{"formula": "trigonal ZrTi₄O₁₀", "sg": "P3̄m1", "xc": "DFT (r2SCAN)", "remark": "doubtful", "electron band mass [m_e]": 1.53}
{"formula": "orthorhombic Ca₄Pd₃Zn", "sg": "Pmm2", "xc": "DFT (r2SCAN)", "mean atomic volume [Å^3/atom]": 24}
{"formula": "VNb2Mn3", "sg": "I4/mmm", "xc": "DFT (r2SCAN)", "DOS within ~0.4 eV of EF [states/eV per atom]": 0.392}
{"formula": "orthorhombic RbAu₂PSe₄", "sg": "I222", "xc": "hybrid DFT (HSE06)", "cell parameter a [Å]": 6.437, "lattice parameter b [Å]": 8.527, "length of lattice vector c [Å]": 9.014, "mass per unit volume [g/cm3]": 5.546, "average nearest-neighbor distance ⟨dNN⟩ [Å]": 2.464, "shortest Se nearest-neighbour distance [Å]": 2.233}
{"formula": "monoclinic Y₄AuAsSe₂", "sg": "P2/m", "case": "+1.6% [010] uniaxial strain", "xc": "DFT (r2SCAN)", "largest Au–ligand distance in the first coordination shell [Å]": 2.903, "⟨ε⊥⟩ [%]": -0.511}
{"formula": "tetragonal Sn₈GePb₇", "sg": "P4̄", "case": "-1.6% isotropic strain within the (110) plane", "xc": "DFT (PBEsol)", "mean atomic volume [Å^3/atom]": 36}
{"formula": "orthorhombic ZnV₂O₆ (zinc metavanadate)", "sg": "Amm2", "xc": "DFT (PBEsol)", "ε(0)": 15, "measured": "ZnV2O6 (C2/m): static permittivity = 14.6 (polycrystal, microwave dielectric measurement)"}
{"formula": "tetragonal Ni₄Au₅", "sg": "I4/mmm", "xc": "EAM (force field)", "elastic constant C44 [GPa]": 58.52, "ν (Hill average)": 0.391, "speed of sound (longitudinal, polycrystalline) [km s⁻¹]": 3.503, "polycrystalline transverse sound velocity [km s⁻¹]": 1.485, "ΘD (elastic) [K]": 205.0}
{"formula": "trigonal CsMnVF₆", "sg": "P3̄1m", "xc": "BEEF-vdW", "remark": "doubtful: it includes the strain energy of another functional's geometry", "energy relative to the P312 ordering [meV atom⁻¹]": 46.44}
{"formula": "C7H5P", "sg": "Pc", "case": "+0.5% uniaxial strain along [010]", "xc": "DFT (r2SCAN)", "remark": "doubtful: the cell may not be fully relaxed", "harmonic average of the effective mass of holes over crystal directions [m_e]": 3.195}
{"formula": "MgCd4O5", "sg": "I4/m", "case": "+1% uniaxial strain along [100]", "xc": "DFT (r2SCAN)", "theoretical band gap Eg [eV]": 0.4}
{"formula": "tetragonal VRuCoAl", "sg": "P4mm", "case": "at the lattice parameters of VRuCoGa", "xc": "hybrid DFT (HSE06)", "net magnetic moment μ [μB/atom]": 0.3}
{"formula": "Ba2Pd4Sn3Bi", "sg": "P-4m2", "xc": "MS1", "theoretical band gap Eg [eV]": 0.0}
{"formula": "tetragonal LaCu₂BiO₂Se₂", "sg": "P4mm", "xc": "MACE-MPA-0 (machine-learned potential)", "ΔHf [eV per atom]": -1.4}
{"formula": "monoclinic C₆H₁₆ClIN₂Zn", "sg": "C2/c", "case": "pressure: 1 GPa", "xc": "r²SCAN+D3(BJ)", "mean atomic volume [Å^3/atom]": 10, "measured": "C6H16ClIN2Zn (C2/c) at ambient pressure: volume = 10.90 Å³/atom (100 K, diffraction)"}
{"formula": "orthorhombic GaB₂As₂Sb", "sg": "Imm2", "xc": "mTASK", "DOS within ~0.2 eV of EF [states/eV per atom]": 0.034}
{"formula": "orthorhombic PtRuNi₂Al₄", "sg": "Amm2", "xc": "DFT (r2SCAN)", "mean atomic volume [Å^3/atom]": 13}
{"formula": "tetragonal LiAgTlAlS₄", "sg": "I4̄", "xc": "PET-OMat-S (machine-learned potential)", "remark": "without LO-TO splitting", "highest optical phonon frequency at Γ [1/cm]": 406}
{"formula": "cubic NbSn", "sg": "Pm3̄m", "xc": "PET-OMat-S (machine-learned potential)", "ΔHf [eV per atom]": 0.1}
{"formula": "Zn2Hg2SSe2Te", "sg": "Amm2", "xc": "v2-sregTM", "remark": "doubtful: the gap is so narrow that the bands may be crossed or inverted", "theoretical band gap Eg [eV]": 0.0}
{"formula": "cubic MgLaCu₂", "sg": "Fm3̄m", "xc": "DFT (PBEsol)", "DOS within ~0.2 eV of EF [states/eV per atom]": 0.802, "⟨vF⟩ [10⁵ m/s]": 4.027}
{"formula": "GeSe2", "sg": "P41212", "xc": "G0W0+BSE", "BSE refractive index at 589 nm": 2.920, "measured": "GeSe2 (phase not stated): refractive index = 2.83 (at 589 nm, middle principal value)"}
{"formula": "rhombohedral Ir₃Zn₂", "sg": "R3̄m", "xc": "DFT (r2SCAN)", "mean atomic volume [Å^3/atom]": 14}
{"formula": "TiVSTe3", "sg": "P3m1", "case": "on the lattice of TiTaSTe3", "xc": "rVV10", "DOS within ~0.2 eV of EF [states/eV per atom]": 0.662, "spin polarization around the Fermi energy [%]": 50.92, "maximum site-projected spin moment [μB]": 1.334}